First-principles data

orthorhombic TiZrHfN3 (space group Imm2) ((001)-plane biaxial strain: -3%) was studied in GGA-PBE, where its volume equals 10.8 Å³/atom.

Within GGA-PBEsol, tetragonal TiSnPb2O6 (space group P4mm) is found to have a density of 8.540 g/cm³, a mean distance to the nearest neighbour of 2.047 Å, a lattice constant a of 5.614 Å, a lattice constant c of 4.176 Å and a shortest distance from Pb to another atom of 2.536 Å.

Within DFT-LDA, MgBi2TiO6 (space group R3) (-1.6% biaxial strain in the (0001) plane) is found to have a volume of 11.8 Å³/atom.

Within r2SCAN+D3(BJ), tetragonal WSe3 (space group P4/ncc) ((001)-plane biaxial strain: -0.5%) is found to have a strain normal to the (001) plane of 0.567 %.

monoclinic TiSi2O6 (space group C2) (uniaxially strained by -3.6% along [010]) was studied in GGA-PBE, where its lattice constant a equals 9.514 Å, its lattice constant b equals 4.876 Å, its lattice constant c equals 5.753 Å, its density equals 2.490 g/cm³, its mean distance to the nearest neighbour equals 1.653 Å and its shortest distance from Si to its first shell of neighbours equals 1.631 Å.

Within GFN1-xTB (tight binding), cubic Nb (space group Im-3m) is found to have a shear modulus (Hill average) of 33.97 GPa, a Young's modulus (Hill average) of 91.65 GPa, an elastic constant C11 of 142.3 GPa, an elastic constant C12 of 80.72 GPa, an elastic constant C44 of 36.26 GPa and a Poisson's ratio (Hill average) of 0.349. Measurements on Nb (Im-3m) find a shear modulus of 37.7 GPa, a Young's modulus of 103 GPa (bcc, 298 K), a C11 of 246 GPa (single crystal, 300 K), a C12 of 135 GPa (bcc), a C44 of 28.7 GPa (bcc, 298 K) and a Poisson's ratio of 0.397 (bcc).

monoclinic ordered Si1.5Ge3.5C (space group Cm) was studied in PET-OMAD-S (machine-learned potential) (remark: without LO-TO splitting), where its highest zone-center phonon equals 623 cm-1.

Within DFT-LDA, trigonal Ge2Y2Te5 (space group P-3m1) ((0001)-plane biaxial strain: -0.75%) is found to have a volume of 29.1 Å³/atom.

Within DFT-LDA, trigonal PbSn2SeTe2 (space group P3m1) is found to have a lowest optical phonon at the zone centre (negative if imaginary) of 14.53 cm⁻¹.

monoclinic HfLu2SiO7 (space group Cm) was studied in mBJ, where its electron effective mass equals 0.53 m_e.

Cs2TlNiF6 (space group Fm-3m) (at 15 GPa) was studied in RPBE, where its magnetic moment equals 0.11 μB/atom.

Within SevenNet-0 (machine-learned potential), rhombohedral NbKO3 is found to have a volume of 13.7 Å³/atom. Experiment gives NbKO3 (P4mm) a volume of 12.98 Å³/atom (diffraction).

tetragonal ordered Ta0.8Nb0.2C (space group I4/mmm) (under 8 GPa pressure) was studied in optB88-vdW, where its density of states within about 0.2 eV of the Fermi level equals 0.322 states/eV per atom.

tetragonal SrLi4Se2Br2 (space group P4/mmm) (uniaxially strained by -1.5% along [110]) was studied in GGA-PBE, where its electron effective mass equals 0.67 m_e.

Within r2SCAN+rVV10, hexagonal GeSe (space group P63/mmc) (remark: doubtful: it includes the strain energy of another functional's geometry) is found to have an energy relative to the Pnma structure of 131.9 meV/atom.

CsRb3H4 (space group Pm-3m) (+1.5% uniaxial strain along [110], other dimensions held) was studied in PET-OMat-S+D3(BJ) (machine-learned potential), where its energy relative to the unstrained cell equals 0.429 meV/atom and its uniaxial stress, positive in tension equals 0.320 GPa.